Simulation summary

Formula  Space group  experiment  Theory  Result
U3Si  #140  a = 6.029, c = 8.687 Å (D0c type)  revPBE+D3  a 5.867 Å; c lattice constant 8.388 Å
A15 V3Ir  -  a = 4.788 Å (experimental value quoted from ICSD 104591)  B3LYP  a 4.780 Å
Sc5Si3  #193  a = 7.861, c = 5.812 Å (Mn5Si3 type)  RPBE  a 7.956 Å; c lattice constant 5.889 Å
PbCu2O2  C2/c  a = 8.223, b = 8.289, c = 6.015 Å (diffraction, on the paper's own axes)  BLYP  a 8.476 Å; cell parameter along the b axis 8.819 Å; c lattice constant 6.105 Å; unit-cell angle β 131.18 °